{"formula": "AgHgAsTe3", "sg": "#9", "case": "temperature: 300, doping: 20", "xc": "a constant relaxation time in r2SCAN with spin-orbit coupling", "Seebeck coefficient at 300 K and an electron concentration of 10²⁰ cm⁻³ in the constant relaxation time approximation [uV/K]": -132, "S (p-type, 10²⁰ cm⁻³, 300 K, constant τ) [uV/K]": 125}
{"formula": "CuScS2", "sg": "#156", "xc": "HSE06", "computed band gap [eV]": 2.00, "experiment": "band gap = 2.05 eV (powder, diffuse reflection spectroscopy)"}
{"formula": "trigonal Ge2Sb2Te5", "xc": "r2SCAN+D4", "exfoliation energy [meV/Å^2]": 14.9}
{"formula": "NaPtGe", "sg": "P213", "xc": "r²SCAN", "net magnetic moment μ [Bohr magnetons per atom]": 0.00}
{"formula": "BaAg2GeS4", "sg": "I-42m", "case": "start: HSE06", "xc": "G0W0@HSE06", "lowest direct HSE06+G0W0 bandgap [eV]": 2.67, "difference between the lowest direct and fundamental band gaps (E_dir − E_g) from G₀W₀ on top of HSE06 [eV]": 0.66}
{"formula": "MnPd3N", "sg": "#221", "xc": "PBE", "max. atomic moment [μ_B]": 4.36, "volume magnetization μ_0M [T]": 0.00, "magnitude of the spin polarization at the Fermi level [%]": 0.0, "energy of the lowest non-ferromagnetic order relative to the ferromagnetic state [meV per magnetic atom]": -5}
{"formula": "Mn2CoGa", "sg": "R-3m", "case": "transition: Néel", "xc": "PBE disordered spins, mean field", "molecular-field Néel point from a spin-disorder calculation [K]": 690}
{"formula": "Cs2ZnMn2S4", "sg": "#134", "xc": "r2SCAN+rVV10", "max. atomic moment [μ_B]": 4.10, "volume magnetization μ_0M [T]": 0.00, "energy of the lowest non-ferromagnetic order relative to the ferromagnetic state [meV per magnetic atom]": -127}
{"formula": "NaZnAs", "sg": "P-6m2", "xc": "r2SCAN+rVV10", "Debye average elastic wave velocity (v_m) [km s⁻¹]": 2.10, "longitudinal sound velocity along the fastest direction [km s⁻¹]": 5.84, "minimum sound velocity over all directions [km s⁻¹]": 1.15, "polycrystalline specific acoustic impedance ρv_L [MRayl]": 16.8, "minimum lattice thermal conductivity at 300 K (Cahill model) [W/m·K]": 0.57}
{"formula": "spinel CdMn2O4", "xc": "r²SCAN", "net magnetic moment μ [Bohr magnetons per atom]": 0.00}
{"formula": "wurtzite AlN", "sg": "#186", "xc": "HSEsol", "heat of formation [eV atom⁻¹]": -1.60, "experiment": "formation enthalpy = -75.6 kcal/mol, or -1.64 eV/atom (hexagonal, 298 K)"}
{"formula": "A15 Nb3Pb", "xc": "r²SCAN", "heat of formation [eV atom⁻¹]": 0.03, "experiment": "formation enthalpy = -0.1078 eV/atom (high-temperature direct synthesis calorimetry)"}
{"formula": "Hf3Ge2B4", "sg": "#164", "xc": "PBE", "net magnetic moment μ [Bohr magnetons per atom]": 0.00}
{"formula": "NaV2O4", "sg": "#63", "xc": "r²SCAN", "density [g/cm^3]": 4.51, "energy relative to competing phases [meV/atom]": 36, "cohesive energy E_c [eV atom⁻¹]": 5.64}
{"formula": "AgMn2Te4", "sg": "#227", "xc": "PBE", "heat of formation [eV atom⁻¹]": -0.15}
{"formula": "Cs5GdS4", "sg": "#15", "xc": "PBE", "net magnetic moment μ [Bohr magnetons per atom]": 0.70}
{"formula": "RbMnH3", "sg": "#194", "xc": "r2SCAN+rVV10", "net magnetic moment μ [Bohr magnetons per atom]": 0.00}
{"formula": "RaOs2O6", "sg": "Fd-3m", "xc": "HSE06", "computed band gap [eV]": 1.68}
{"formula": "Sr2GaSbO6", "sg": "#12", "xc": "r²SCAN", "heat of formation [eV atom⁻¹]": -2.47}
{"formula": "rhombohedral FeF3", "sg": "R-3c", "case": "double counting: following, kelvin: 600", "xc": "PBEsol+DMFT at 600 K, paramagnetic", "E_g (DMFT, paramagnetic) [eV]": 5.6, "DMFT long-time local moment along one axis in the paramagnetic state, maximum over sites [μ_B]": 4.8, "largest equal-time local moment ⟨m_z²⟩^(1/2) from dynamical mean-field theory (DMFT) [μ_B]": 4.82}
{"formula": "RbTlS2", "sg": "#140", "xc": "r2SCAN+rVV10", "density [g/cm^3]": 5.35, "energy relative to competing phases [meV/atom]": -30, "cohesive energy E_c [eV atom⁻¹]": 3.13}
{"formula": "TlCdF3", "sg": "#221", "xc": "HSE06", "computed minimum direct band gap [eV]": 5.51}
{"formula": "Yb4Bi3", "sg": "#220", "xc": "PBE", "volume [A^3/atom]": 31.3}
{"formula": "CsBr7", "sg": "#166", "xc": "HSEsol", "net magnetic moment μ [Bohr magnetons per atom]": 0.00}